First-principles data

With PET-OMAD-S (machine-learned potential), we obtain for Al6P2AsSb3 (Pmm2) a bulk modulus of 63 GPa.

With rSCAN, we obtain for a sheet of PdBr2 a density of states within about 0.2 eV of the Fermi level of 2.036 states/eV per atom.

With SevenNet-l3i5 (machine-learned potential), we obtain for CdZn2Se3 (P3m1) a shear modulus (Hill average) of 17.41 GPa, a Young's modulus (Hill average) of 46.87 GPa, an elastic constant C11 of 76.03 GPa, an elastic constant C12 of 37.06 GPa, an elastic constant C13 of 34.42 GPa and an elastic constant C33 of 93.50 GPa.

With PET-OMAD-S (machine-learned potential), we obtain for In3GaSb2P2 (Cmm2) (at 4 GPa) a volume of 26.5 Å³/atom.

With MACE-MPA-0 (machine-learned potential), we obtain for double perovskite LiSr2ReO6 (Fm-3m) a bulk modulus of 93 GPa.

Calculations on 2H-Au (+1% biaxial strain in the (11-20) plane, other dimensions held) with PBE yield a mean distance to the nearest neighbour of 2.921 Å, a shortest distance from Au to its first shell of neighbours of 2.921 Å and a longest distance from Au to its first shell of neighbours of 2.991 Å.

Calculations on a sheet of ZnO with HSE06 yield a calculated band gap of 2.21 eV.

With HSE06, we obtain for GeSi2 (P3m1) a calculated smallest direct gap of 1.290 eV.

With PET-OMAD-S (machine-learned potential), we obtain for VSi5C6 (P-4m2) (+1.5% uniaxial strain along [001]) a volume of 10.6 Å³/atom.

Calculations on InSb (Pmmn) (-2% uniaxial strain along [010]) with rSCAN yield a density of states within about 0.2 eV of the Fermi level of 0.406 states/eV per atom and a mean Fermi velocity of 11.18 10⁵ m/s.

Calculations on NbWMo2S8 (Pmm2) with PBE+D3(BJ) yield a volume of 17.5 Å³/atom.

With r2SCAN, we obtain for Fe2CoMn (R3m) a density of states within about 0.2 eV of the Fermi level of 0.696 states/eV per atom, a mean Fermi velocity of 3.498 10⁵ m/s, a spin polarisation near the Fermi level of -30.84 % and a largest spin moment on one atom of 2.883 μB.

Calculations on CoRuAl (F-43m) with r2SCAN yield a density of states within about 0.2 eV of the Fermi level of 0.700 states/eV per atom, a spin polarisation near the Fermi level of -47.01 % and a largest spin moment on one atom of 2.010 μB.

With PBEsol, we obtain for eskolaite (Cr2O3) (+0.5% biaxial strain in the (11-20) plane) a calculated band gap of 1.38 eV. Experimentally, unstrained Cr2O3 (R-3c) has a band gap of 3.4 eV.

Calculations on NaInBr4 (P3m1) with LDA+SOC yield a volume of 25.8 Å³/atom. Experiment gives NaInBr4 (P212121) a volume of 32.80 Å³/atom (diffraction).

Calculations on B1 SrSe (at 4 GPa) with r2SCAN yield a lattice constant a of 6.121 Å, a density of 4.825 g/cm³, a mean distance to the nearest neighbour of 3.061 Å, a shortest distance from Sr to its first shell of neighbours of 3.061 Å, a longest distance from Sr to its first shell of neighbours of 3.061 Å and a change in volume of -7.289 %. When SrSe (Fm-3m) at ambient pressure is measured, the density is 4.54 g/cm³. When SrSe (rock salt, Fm-3m) at ambient pressure is measured, a = 6.246 Å.

Calculations on MnP-type ZrTe (Pnma) (+1% uniaxial strain along [100], other dimensions held) with PBE yield a calculated band gap of 0.00 eV.

Calculations on La2Mn2O3Se2 (I4/mmm) with HSE03 yield a magnetic moment of 0.00 μB/atom.

Calculations on zinc blende HfC (F-43m) (+2.4% uniaxial strain along [111]) with PBE0@PBE (remark: doubtful: the step to a band edge, which was taken from another method's bands, may not hold here) yield a calculated smallest direct gap of 1.498 eV.

With revPBE, we obtain for a two-dimensional structure of Nb2Mo2S5Se3 (+2% biaxial strain in its plane) a density of states within about 0.2 eV of the Fermi level of 0.522 states/eV per atom.

With PET-OMat-S+D3(BJ) (machine-learned potential), we obtain for 2H-WSe2 (P63/mmc) (+3.6% biaxial strain in the (0001) plane, other dimensions held) (remark: without LO-TO splitting) a highest zone-center phonon of 293 cm-1. Experiment gives unstrained WSe2 (P63/mmc) a highest zone-centre phonon of 310 cm⁻¹ (resonant Raman scattering).

With GFN1-xTB (tight binding), we obtain for Ti2S3Se (P3m1) (remark: doubtful: it relaxed to a cell whose proportions differ from the given one's by over 8%) a lowest optical phonon at the zone centre (negative if imaginary) of -31.97 cm⁻¹.

Calculations on K2La2Ti3O10 (I4/mmm) (+1.6% biaxial strain in the (110) plane, other dimensions held) with PBE yield an electron effective mass of 0.65 m_e.

With r2SCAN+rVV10, we obtain for VSe2 (P-3m1) (remark: doubtful: it includes the strain energy of another functional's geometry) a formation energy of -0.81 eV/atom.